DFT results

4Hb-TaSe2 [P63/mmc], -3.6% biaxial strain in the (0001) plane by DFT (LDA) → atomic volume 19.2 Å³ per atom [experimental value: unstrained TaSe2 (P63/mmc): volume 21.67 Å³/atom (diffraction)]
CaCd2P2 [P-3m1], at 1.5 GPa by MACE-MPA-0 (machine-learned potential) → atomic volume 22.4 Å³ per atom [experimental value: CaCd2P2 (P-3m1) at ambient pressure: volume 22.28 Å³/atom (diffraction)]
In2Ga2P3As [Pmm2, #25], +1% [100] uniaxial strain by PET-OMAD-S (machine-learned potential) → atomic volume 23.4 Å³ per atom
Bi4PO4Br [C2/m, #12] by DFT-PBE → atomic volume 19.9 Å³ per atom
Sr2AgAuP2 [P-6m2, #187] by DFT-PBE → atomic volume 23.7 Å³ per atom
face-centered cubic elemental silver, at 6 GPa by optB88-vdW → atomic volume 17.2 Å³ per atom [experimental value: Ag (Fm-3m) at ambient pressure: volume 17.05 Å³/atom (293 K, diffraction)]
RbAgI2 [P-3m1, #164], at 2 GPa by WC → atomic volume 33.6 Å³ per atom
Sr3FeSi5O14 [P1, #1] by PBE+U → atomic volume 12.9 Å³ per atom
SnGe2 [P-6m2, #187], ε_biax = +2% in the (0001) plane by GFN1-xTB (tight binding) → atomic volume 27.7 Å³ per atom
GaAlN2 [P3m1, #156], ε_biax = +0.8% in the (0001) plane by DFT-PBEsol → atomic volume 11.0 Å³ per atom
MnFePtCo9 [P3m1, #156], ε_biax = +1% in the (0001) plane by SevenNet-0 (machine-learned potential) → atomic volume 11.5 Å³ per atom
CuInS2 [P63/mmc] by r2SCAN+D4 → atomic volume 22.5 Å³ per atom [experimental value: CuInS2 (I-42d): volume 21.22 Å³/atom (diffraction)]
TiBi2AlO6 [R3] by DFT-PBEsol → atomic volume 11.6 Å³ per atom
Cr3Si-type Ti3Pt, -1.5% [111] uniaxial strain by PET-OMat-S (machine-learned potential) → atomic volume 15.9 Å³ per atom [experimental value: unstrained Ti3Pt (Pm-3n): volume 15.91 Å³/atom (diffraction)]
WC-type tantalum monocarbide, at 3 GPa by DFT-PBEsol → atomic volume 11.2 Å³ per atom [experimental value: TaC (Fm-3m) at ambient pressure: volume 11.04 Å³/atom (diffraction)]
bcc Fe [Im-3m] by AM05 → atomic volume 10.8 Å³ per atom [experimental value: volume 11.77 Å³/atom (300 K, diffraction)]
B6N5P [R32, #155], at 1 GPa by rev-vdW-DF2 → atomic volume 10.0 Å³ per atom
AlB2N3 [P-6m2] by PBE+D3(BJ) → atomic volume 10.7 Å³ per atom
HfNb3O8 [C2/m] by DFT (r2SCAN) → atomic volume 12.0 Å³ per atom
CdMn2Te3 [P-3m1, #164] by SevenNet-l3i5 (machine-learned potential) → atomic volume 25.3 Å³ per atom
Zn2SSe [P3m1], +0.75% biaxial strain in the (0001) plane by Stillinger-Weber (force field) → atomic volume 21.6 Å³ per atom
β-titanium by RPBE → atomic volume 17.8 Å³ per atom [experimental value: volume 17.68 Å³/atom (298 K, diffraction)]
NaSnSb [P4/nmm, #129] by WC → atomic volume 32.5 Å³ per atom
gamma-tin(II) fluoride [P41212, #92], ε_biax = +2% in the (001) plane by PET-OMat-S (machine-learned potential) → atomic volume 20.0 Å³ per atom [experimental value: unstrained SnF2 (P212121): volume 18.11 Å³/atom (diffraction)]
Sn3C2Ge [I-4m2, #119] by PET-OMAD-S (machine-learned potential) → atomic volume 19.5 Å³ per atom
Ti2N2O [Cmc21, #36] by SevenNet-0 (machine-learned potential) → atomic volume 16.5 Å³ per atom
B2 NiZn by DFT (r2SCAN) → atomic volume 11.6 Å³ per atom [experimental value: volume 12.30 Å³/atom (diffraction)]
antifluorite potassium telluride, at 4 GPa by DFT (LDA) → atomic volume 35.2 Å³ per atom [experimental value: K2Te (Fm-3m) at ambient pressure: volume 45.15 Å³/atom (diffraction)]
HfO2 [P42/nmc] by revTPSS → atomic volume 11.0 Å³ per atom [experimental value: HfO2 (P21/c): volume 11.53 Å³/atom (diffraction)]
Sn2GeTe3S2Se [P3m1] by DFT (LDA) → atomic volume 24.7 Å³ per atom
ScCd3C [Pm-3m] by DFT (LDA) → atomic volume 18.6 Å³ per atom
TiMoN [I41md, #109], +2.4% [100] uniaxial strain by DFT-PBEsol → atomic volume 11.9 Å³ per atom